First-principles data

- Rb2SbF5 [Cmcm]: HSE computed least direct gap 6.07 eV, computed band gap with spin-orbit coupling 6.02 eV, density 4.00 g/cm³, energy above competing phases -47 meV/atom
- hexagonal InZr₃N₂(20-21) surface [P6₃/mmc]: r²SCAN surface energy 1.6 J/m2
- rhombohedral HgGe₂Sb₂ [R-3m]: r²SCAN+rVV10 ratio of the second-greatest to the greatest of the three principal plasma energies 1, share of sunlight that a flat surface absorbs 34 %, transmittance of daylight through a film 10 nm thick 6 %, plasmonic quality −ε1/ε2 at 633 nm 0.00, reflectance at 633 nm 62 %, contrast of the reflectance between polarisations at 633 nm 2 points
- tetragonal Ta₅W₅Mo₂ [P4/mmm]: r²SCAN volume 17 Å³/atom
- orthorhombic SrCuScSe₃ [Cmcm]: r²SCAN net moment 0.0 μB/atom
- NiP3 [Im-3]: PBEsol with the coupling to phonons Sommerfeld coefficient γ 5.87 mJ/(mol K²)
- AlB2-type magnesium diboride [P6/mmm], wavelength: 633, thickness: 10: PBEsol, from the optical spectrum plasma energy of the free electrons 7.11 eV; vs experiment: plasma energy 6.3 eV (roughly, along c, from the spectral weight below 1.7 eV, at room temperature, by ellipsometry and reflectivity, on a single crystal)
- tetragonal TiCuAl₂ [P4/mmm]: phonons alone in r²SCAN, at 300 K mean free path of electrons at 300 K in r2SCAN 13.2 nm
- rhombohedral CuFeO₃(01-15) surface [R-3]: r²SCAN+U surface energy 1.4 J/m2
- trigonal FeCo₅(11-20) surface [P-3m1]: r²SCAN work function 4.8 eV
- Sc4BiS2 [Cmcm], (110) surface: r²SCAN surface energy 0.9 J/m2
- fresnoite-type Rb₂V₃O₈: r²SCAN bulk modulus 42 GPa